Simulation summary

| formula | space group | case | lab value | functional | result |
|---|---|---|---|---|---|
| Ba2SrRuS6 | I4/m | - | - | mBEEF | net magnetic moment μ 0.0 μ_B/atom |
| BaSrIn2Al2Te8 | P422 | - | - | PET-MAD-S 1.6 (machine-learned potential) | atomic volume 37 Å³ per atom |
| paraelectric lithium tantalate | - | - | LiTaO3 (R3c): volume 10.56 Å³/atom (diffraction) | r2SCAN+SOC | atomic volume 11 Å³ per atom |
| HfZrIr2Co2In2 | P-4m2 | -2.4% biaxial strain in the (001) plane | - | DFT (PBEsol) | mean density of states in a window of roughly ±0.2 eV centred on EF 0.558 states/eV per atom; DOS spin polarization near EF 14.47 %; maximum site-projected spin moment 0.727 Bohr magnetons; E_MCA (positive: easy axis, negative: easy plane) -0.071 meV per atom; Ku -0.723 MJ/m³; orbital moment of the most magnetic element 0.014 Bohr magnetons |
| CH6BF4N3 | R3m | under 4 GPa | CH6BF4N3 (R3m) at ambient pressure: optical gap 6.42 eV (UV transmission cut-off edge) | HSE06+D3 | theoretical lowest direct band-gap energy E_dir 7.418 eV; hole eff. mass (directional harmonic avg.) 2.816 mₑ |
| Si5C | P2/m | -1.5% biaxial strain in the (001) plane | - | revTPSS | mean density of states in a window of roughly ±0.4 eV centred on EF 0.120 states/eV per atom |
| CaIrSn2 | Cmcm | [010], [001] shear strain component = +4.5% | - | r2SCAN meta-GGA | mean density of states in a window of roughly ±0.2 eV centred on EF 0.351 states/eV per atom; strain energy 6.451 meV per atom; shear stress component 2.045 GPa |
| Sc5RuPd4 | P4/mmm | - | - | HSE06 hybrid DFT | min. optical phonon freq. at Γ (imag. as negative) 50.28 1/cm |
| CoNi | Pmma | - | - | PBEsol+DMFT | largest persistent d-electron local moment in the paramagnet 1.012 Bohr magnetons; highest instantaneous on-site magnetic moment of the d electrons 1.668 Bohr magnetons; m*/m_band 2.441 |
| C8H6S2 | P21/c | - | volume 11.00 Å³/atom (100 K, diffraction) | PET-OMat-S+D3(BJ) (machine-learned potential) | atomic volume 12 Å³ per atom |
| GaBNP | C2/m | - | - | vdW-DF2 | E_f -0.4 eV atom⁻¹ |
| In2ScAl5N8 | Cm | - | - | DFT-LDA | CBM effective mass 0.29 mₑ |